* PdNb₂S₆, 2D slab, biaxial strain ε_∥ = -1%: DFT (PBEsol) calculated electronic band gap 0.00 eV
* InGaO₃ in #194, (0001)-plane biaxial strain: +1.6%: PBE0@PBE calculated electronic band gap 3.39 eV [observed: unstrained InGaO3 (β-Ga2O3 type, C2/m): band gap 3.3 eV (approximate)]
* ordered In₀.₇₅Ga₀.₂₅P in #25, +3% (001) biaxial strain, out-of-plane dimension fixed: DFT (PBEsol) calculated electronic band gap 0.38 eV [observed: In0.75Ga0.25P (P63mc): band gap 1.6 eV (nanostructure, 10 K, photoluminescence assigned to band-to-band emission)]
* olivine-type MgAl₂S₄, (010)-plane biaxial strain: +1.5%: HSE06@PBE calculated electronic band gap 3.92 eV [observed: unstrained MgAl2S4 (Pnma): band gap 4.33 eV (single crystal, 13 K, optical absorption)]